| formula | space group | system | lab value | functional | remark | result |
|---|---|---|---|---|---|---|
| Sr2HfTiO6 | I4/m | -1.5% biaxial strain in the (001) plane | - | PBEsol | - | energy difference ΔE with respect to the unstrained lattice 5.927 meV atom⁻¹; average in-plane stress (σ_xx + σ_yy)/2 (tensile > 0) -4.844 GPa |
| Cd1 Hg1 S4 Zn2 | P3m1 | +3% (0001) biaxial strain | - | Stillinger-Weber (force field) | - | energy difference ΔE with respect to the unstrained lattice 17.33 meV atom⁻¹; average in-plane stress (σ_xx + σ_yy)/2 (tensile > 0) 3.915 GPa |
| silicon carbide (SiC) | P6₃/mmc | - | SiC (R3m): volume 10.33 Å³/atom (diffraction) | GFN1-xTB (tight binding) | - | cell volume per atom 9.6 A^3/atom |
| Ni1 P1 Ti4 | P4/mcc | - | - | LDA | - | density of electronic states g(E) within roughly 0.4 eV on either side of the Fermi level 1.040 states/eV per atom |
| Ni1 Pd1 | R-3m | -1.5% axial strain along [11-20] at fixed cross-section | - | SevenNet-l3i5 (machine-learned potential) | - | energy difference ΔE with respect to the unstrained lattice 2.581 meV atom⁻¹; uniaxial stress (+ tensile, − compressive) -4.203 GPa |
| CaCrO4 | I41/amd | +1.5% biaxial strain in the (001) plane | unstrained CaCrO4 (I41/amd): volume 13.89 Å³/atom (diffraction) | revPBE | - | cell volume per atom 15.1 A^3/atom |
| 1T-SnSSe | - | +1.5% (0001) biaxial strain | - | LDA (VWN) | doubtful | hole effective mass (harmonic mean over directions) 0.570 mₑ |
| wurtzite magnesium oxide | - | (10-10) biaxial strain, ε_∥ = +2%, ε_⊥ = 0 | unstrained MgO (phase not stated): static permittivity 9.65 (298 K, 10 kHz to 1 MHz) | PBE | - | static k value 6.4 |
| Pb2 Se3 Sn1 | Pmmm | at 3 gigapascals | - | RPBE | - | density of electronic states g(E) within roughly 0.4 eV on either side of the Fermi level 0.384 states/eV per atom |
| C2 Ge1 Si3 | I-4m2 | - | - | revTPSS | doubtful: it includes the strain energy of another functional's geometry | heat of formation 0.08 eV/atom |
| Mo1 Se2 Ti1 | P-3m1 | - | - | PET-OMat-S (machine-learned potential) | - | cell volume per atom 16.9 A^3/atom |
| Ni1 Ru1 | R-3m | - | - | PBEsol | - | heat of formation 0.16 eV/atom |
| CuAu-ordered Ga₂AsSb | - | - | - | PBEsol | - | bulk modulus K 58 GPa |
| fluorite-type lanthanum dihydride | Fm-3m | - | - | PET-OMat-S (machine-learned potential) | without LO-TO splitting | highest optical phonon frequency at Γ 953 cm^-1 |
| HfTaC2 | P-4m2 | +1% biaxial strain in the (100) plane | - | vdW-DF | - | density of electronic states g(E) within roughly 0.2 eV on either side of the Fermi level 0.351 states/eV per atom; mean Fermi velocity ⟨v_F⟩ 5.674 10⁵ m/s; energy difference ΔE with respect to the unstrained lattice 2.936 meV atom⁻¹; average in-plane stress (σ_xx + σ_yy)/2 (tensile > 0) 3.066 GPa |
| B5 In1 N6 | Cm | - | - | PBE | - | cell volume per atom 8.0 A^3/atom |
| Bi2Al4O9 | Pbam | -1% biaxial strain in the (001) plane | unstrained Bi2Al4O9 (Pbam): volume 11.90 Å³/atom (diffraction) | PET-OMAD-S (machine-learned potential) | - | cell volume per atom 11.7 A^3/atom |
| Na4 O8 S1 Se1 | F222 | - | - | r2SCAN | - | maximum first-shell Na–neighbour separation r_max 2.545 Å |
| zinc-blende copper(I) chloride | - | - | band gap 3.4 eV | AM05 | - | computed band gap 0.70 eV |
| Ta2SiGe | Pmm2 | +1% uniaxial strain along [010] | - | r2SCAN | - | cell volume per atom 16.3 A^3/atom |
| Al1 Ga1 O3 | P2₁ | - | Al1 Ga1 O3 (alloy, R-3c): band gap 6.45 eV (film, XPS energy-loss onset) | GW (G0W0@PBE) | - | computed E_g^dir 5.985 eV |
| Ce1 Cu1 Sn1 | P6₃mc | at the lattice parameters of CeAgSn | unstrained Ce1 Cu1 Sn1 (P63mc): saturation moment per atom 0.3333 μB (in a saturating field, 5 K, VSM magnetisation at 80 kOe) | PBEsol | - | net spin moment 0.32 Bohr magnetons per atom |
| tetragonal lithium indium oxide | - | (001) biaxial strain, ε_∥ = -3.6%, ε_⊥ = 0 | - | PBEsol | - | mean nearest-neighbor separation 2.095 Å; shortest O–neighbor distance in the first coordination shell 2.095 Å; maximum first-shell O–neighbour separation r_max 2.200 Å |
| Ge3 N8 Si3 | Cc | -1.2% (001) biaxial strain | - | LDA | doubtful | hole effective mass (harmonic mean over directions) 1.477 mₑ |
| Mo1 Se4 W1 | Pmmn | [010] axis strained uniaxially by -0.5% | - | PBE+D3(BJ) | - | maximum first-shell Mo–neighbour separation r_max 2.532 Å; average strain perpendicular to the loading direction 0.029 % |
| Mo3 Se8 W1 | Pmm2 | (010) biaxial strain, ε_∥ = +1.5%, ε_⊥ = 0 | - | PBE0 | - | computed band gap 1.92 eV |
| Al5P3As2 | R3m | - | - | PBEsol | - | hole effective mass (harmonic mean over directions) 0.342 mₑ |
| HgCdSe2 | P3m1 | on the lattice of HgMgSe2 | - | PBE | - | computed band gap 0.00 eV |
| Fe1 Pt5 | P-3m1 | - | - | r2SCAN | - | density of electronic states g(E) within roughly 0.2 eV on either side of the Fermi level 1.049 states/eV per atom; spin polarization around the Fermi energy -17.76 %; maximum site-projected spin moment 3.407 μB |
| S1 Se7 Ta4 | Cm | - | - | PBE+D3(BJ) | - | cell volume per atom 21.2 A^3/atom |
| C2 Ge2 Si3 Sn1 | Pm | [001], [010] shear strain component = +3.6% | - | LDA | doubtful: the k-mesh, or the interpolation on it, may be too coarse | density of electronic states g(E) within roughly 0.2 eV on either side of the Fermi level 0.229 states/eV per atom |
| Ca1 O6 Sr1 Ti2 | P4/mmm | - | - | LDA | - | cell volume per atom 11.3 A^3/atom |